First-principles data

Crystal, Space group, Case, Method, Result, measured
NiAgF2, R-3m, "(11-20) surface, 8.7 Å film", DFT-HSE06, net moment 0.47 μB/atom, -
orthorhombic nickel monosilicide, No. 62, -, DFT-r2SCAN, volume 11.9 Å³/atom, volume = 12.15 Å³/atom (diffraction)